crystal; space group; system; functional; result; measured
KZn₄P₃; No. 166; (101̄4) surface plane; DFT-r2SCAN; specific surface energy 0.37 J m⁻²; -
Ni₈Cu₃Ga₄Ge₂Si₂; No. 38; -; DFT-r2SCAN; cell volume per atom 12.8 Å³ per atom; -
Mg2MnN2; Ibam; -; r2SCAN+rVV10; net magnetization 0.00 μ_B/atom; -
natisite-type Li₂TiGeO₅; -; -; DFT-r2SCAN; cell volume per atom 10.7 Å³ per atom; -
CdMnTe₂; No. 115; -; DFT-HSE06; theoretical energy band gap 2.47 eV; CdMnTe2 (alloy, F-43m): band gap = 2.1 eV (293 K, optical absorption edge)
Cs₂GeTe₂S; No. 12; -; DFT-r2SCAN; "ρ 3.97 g/cm3; formation energy ΔEcp relative to the most competing phases 8 meV per atom; cohesive energy Ec 3.04 eV per atom"; -
Ca₉ReO₉; No. 123; -; DFT-r2SCAN; "largest atomic magnetic moment 0.48 Bohr magnetons; μ_0M_s 0.00 T; unsigned degree of spin polarisation at EF 0.00 %; ferromagnetic stabilization energy relative to the lowest competing magnetic order -26 meV per magnetic atom"; -
Ca₂Cu₂Si; No. 139; (101) surface plane; DFT-r2SCAN; specific surface energy 0.96 J m⁻²; -
Bi₁₂CdO₂₀; No. 197; -; DFT-r2SCAN; "mean surface energy of the equilibrium morphology 0.34 J m⁻²; degree of flatness of the equilibrium particle shape 1; equilibrium crystal shape (ECS) elongation 1; ECS sphericity 0.96; formation energy E_f of 5 nm NPs -1.154 eV per atom"; -
BiCdO2Cl; P21/m; -; r2SCAN+rVV10; "ρ 6.97 g/cm3; cohesive energy Ec 3.61 eV per atom"; -
Sr3Po2Br2; R-3m; -; DFT-HSE06; theoretical energy band gap 2.92 eV; -
Ba2PdH4; P21/m; (10-1) surface; r2SCAN+rVV10; specific surface energy 0.56 J m⁻²; -
Mg₄Co₇Ge; No. 38; (011) surface plane; DFT-r2SCAN; specific surface energy 1.47 J m⁻²; -
LiGe₄Se; No. 164; -; DFT-HSE06; theoretical smallest direct band-gap energy Eg,dir 0.44 eV; -
LaGa₂; No. 191; -; DFT-r2SCAN; "ρ 6.44 g/cm3; formation energy ΔEcp relative to the most competing phases -73 meV per atom; cohesive energy Ec 4.02 eV per atom; electronic DOS g(EF) 0.45 per eV per atom"; -
AcNi2As2; I4/mmm; (116) surface, no spin; DFT-r2SCAN; workfunction 3.56 eV; -
MnV₄O₈(AsO₄)₃; No. 81; -; r2SCAN+rVV10; cell volume per atom 11.5 Å³ per atom; -
Li₂(NH₃)₂AsH; No. 5; -; G0W0 from r2SCAN (with r2SCAN's spin-orbit coupling added); "minimum vertical band gap from one-shot GW with spin-orbit coupling 3.74 eV; theoretical Eg,dir − Eg (G0W0+SOC) 0.04 eV"; -
CaGeWO6; Pna21; (100) surface; DFT-r2SCAN; specific surface energy 1.05 J m⁻²; -
Mn₁₅TcN₁₆; No. 229; (001) surface plane, slab: large; DFT-r2SCAN; "r²SCAN adsorption energy of H -0.41 eV; r²SCAN adsorption energy of S 0.26 eV; E_ads(H) − E_ads(S) (r2SCAN) -0.67 eV"; -
Ta₄AsS; No. 99; -; DFT-r2SCAN; "mean surface energy of the equilibrium morphology 0.51 J m⁻²; surface area fraction of the dominant form on the equilibrium crystal shape 81 %; degree of flatness of the equilibrium particle shape 8.05; equilibrium crystal shape (ECS) elongation 1; ECS sphericity 0.49"; -
K₃Sc₇Zr₃S₁₅; No. 8; -; DFT-r2SCAN; E_f -2.01 eV per atom; -
MgCdPtO₄; No. 91; -; DFT-r2SCAN; "ρ 7.74 g/cm3; formation energy ΔEcp relative to the most competing phases -13 meV per atom; cohesive energy Ec 4.36 eV per atom"; -
KCuHfTeSe2; Cmcm; -; r2SCAN+rVV10; theoretical energy band gap 0.15 eV; -
InTe; No. 12; -; DFT-r2SCAN; E_f -0.47 eV per atom; InTe (I4/mcm): formation enthalpy = -17.2 kcal/mol (298 K)
AcSnGe; No. 63; (131) surface plane; DFT (LDA); workfunction 3.21 eV; -
AlNbO3; P-6m2; -; TASK; excess of the minimum direct energy gap over Eg (DFT, TASK functional) 0.28 eV; -
AgScZrTiTe₆; No. 149; (0001) surface plane; the study of adsorption in HSE06 (starting from r2SCAN's structures); "hydrogen adsorption energy calculated with the HSE06 hybrid functional 1.10 eV; adsorption energy E_ads of CO calculated with the HSE06 hybrid functional -0.61 eV; HSE06-calculated ΔE_H* − ΔE_CO* 1.71 eV"; -
GdAlTi15Ge15O48; R3; -; r2SCAN+U+rVV10; B0 56 GPa; -
CsSc₃Te₄; No. 164; (0001) surface plane; r2SCAN+rVV10; workfunction 1.89 eV; -
L12 CoNi₃; No. 221; -; DFT-r2SCAN; net magnetization 1.04 μ_B/atom; CoNi3 (Fm-3m): saturation moment per atom = 0.9 μB (extrapolated to 0 K and infinite field, magnetic induction)
Bi₂V₂WMoO₁₄; No. 2; -; r2SCAN+rVV10; E_f -2.12 eV per atom; -